First-principles data

According to PBEsol, Mg3La3Sc3CdIn2 (Imm2) has a density of states within about 0.4 eV of the Fermi energy of 0.898 states/eV per atom, a maximum phonon frequency at Γ (simulation cell) of 223.1 cm^-1 and a formation energy referenced to the F-43m phases of MgLaScIn and MgLaScCd of -1.146 meV/atom.
At the HSE06 level, Y2CuAl (Fm-3m) shows a bulk modulus of 67 GPa.
At the PBEsol level, Hg3Mn3Se4Te2 (P3m1) (remark: not the ground state) shows a cell volume per atom of 28 Å3/atom.
At the PBEsol level, zincblende CuI (at p = 0.5 GPa) (remark: without LO-TO splitting) shows a top zone-centre optical mode of 149 cm^-1. In experiments on CuI (F-43m) at ambient pressure, the highest zone-centre phonon is 126 cm⁻¹ (300 K, inelastic neutron scattering).
According to r²SCAN+D3(BJ), anticotunnite Li2S has a cell volume per atom of 14 Å3/atom. When Li2S (Fm-3m) is measured, the volume is 15.62 Å³/atom (diffraction).
At the PBEsol level, Ba2LiAuAs2 (P-6m2) shows a lowest Γ-point phonon frequency excluding acoustic modes (imaginary reported as negative) of 63.25 cm^-1.
At the GW (G0W0@r²SCAN) level, Al4PAs3 (Pmm2) (-4.5% axial strain along [001] at fixed cross-section) shows a calculated energy gap of 1.9 eV.
At the PET-OMat-S (machine-learned potential) level, NiAgAl (Cmcm) (remark: doubtful: this method may have relaxed the cell to another structure than the given one) shows a lowest Γ-point phonon frequency excluding acoustic modes (imaginary reported as negative) of 77.19 cm^-1.
At the PBEsol level, LaPdSi (P63/mmc) shows a density of states within about 0.2 eV of the Fermi energy of 0.919 states/eV per atom, a G_Hill of 31.24 GPa, an aggregate Young's modulus Y (VRH) of 84.82 GPa, an elastic stiffness coefficient c11 of 162.9 GPa, an elastic stiffness coefficient c12 of 101.5 GPa and an elastic stiffness coefficient c13 of 69.83 GPa.
At the r²SCAN+D3(BJ)-ATM level, InGaP2 (Cmmm) shows a maximum phonon frequency at Γ (simulation cell) of 384.8 cm^-1 and a formation energy referenced to the P42/mnm phases of GaP and InP of 17.91 meV/atom.
According to TM, CaGeIn4O8 (R3m) (remark: doubtful: it includes the strain energy of another functional's geometry) has a ΔH_f of -1.8 eV per atom.
At the r²SCAN+D4 level, LiSeO3F (C2/m) shows a ΔH_f of -1.4 eV per atom.
According to HSE06, Y3FeNi2 (P4/mmm) has a bulk modulus of 88 GPa.
According to PBEsol, Rb2ThPbSeS3 (Pm) has a θ_D from elastic constants of 208.7 K.
According to evGW0@PBEsol, Ti3SnO8 (C222) has a calculated energy gap of 4.7 eV.
At the MS-B86bl level, α-Sn shows a calculated energy gap of 0.0 eV. In the lab, it shows a band gap of 0.0 eV (α, 300 K).
According to r²SCAN, CN (Pnnm) (ε_biax = -3% in the (010) plane) has a cell volume per atom of 6 Å3/atom.
According to AM05, NbNi2Si2 (I4/mmm) has a cell volume per atom of 13 Å3/atom.
According to PBEsol, HfGa7 (Fm-3m) (remark: without LO-TO splitting) has a top zone-centre optical mode of 196 cm^-1.
At the HSEsol+SOC level, BaPt5 (P6/mmm) shows a calculated energy gap of 0.0 eV.
At the PBEsol level, CaLaPdZn2 (Imm2) (ε_biax = -1.2% in the (100) plane) shows a lowest Γ-point phonon frequency excluding acoustic modes (imaginary reported as negative) of 76.22 cm^-1.
According to vdW-DF-cx, TaNbRuN3 (Amm2) has a density of states within about 0.2 eV of the Fermi energy of 0.358 states/eV per atom.
At the r²SCAN+rVV10 level, Co2NiSi3P6 (C2) shows a density of states within about 0.4 eV of the Fermi energy of 0.456 states/eV per atom.
According to PBEsol, LiIn3 (I4/mmm) has a ΔH_f of -0.2 eV per atom.
According to r²SCAN, Li2PbGeSe4 (I-42m) has a m_e* of 0.37 m0.
According to PET-OMAD-S (machine-learned potential), CaAgBi (F-43m) has a cell volume per atom of 27 Å3/atom.
According to HSE06, RbK2NaCl4 (P2/m) has a cell volume per atom of 31 Å3/atom.
At the PET-OMat-S (machine-learned potential) level, SrAu2GeSn (Imm2) shows a cell volume per atom of 24 Å3/atom.
At the PET-MAD-S 1.6+D3(BJ) (machine-learned potential) level, CdZn3Hg2S5Se (Cm) (ε_biax = +2.4% in the (001) plane) shows a lowest Γ-point phonon frequency excluding acoustic modes (imaginary reported as negative) of 10.31 cm^-1.
At the OFR2 level, Ta3TiV2C6 (P4mm) shows a cell volume per atom of 10 Å3/atom.
According to TPSS, TiIr (Cmmm) has a cell volume per atom of 15 Å3/atom. When TiIr (P4/mmm) is measured, the volume is 14.74 Å³/atom (diffraction).
According to MACE-MPA-0 (machine-learned potential), VNbC2 (P-6m2) has a cell volume per atom of 12 Å3/atom.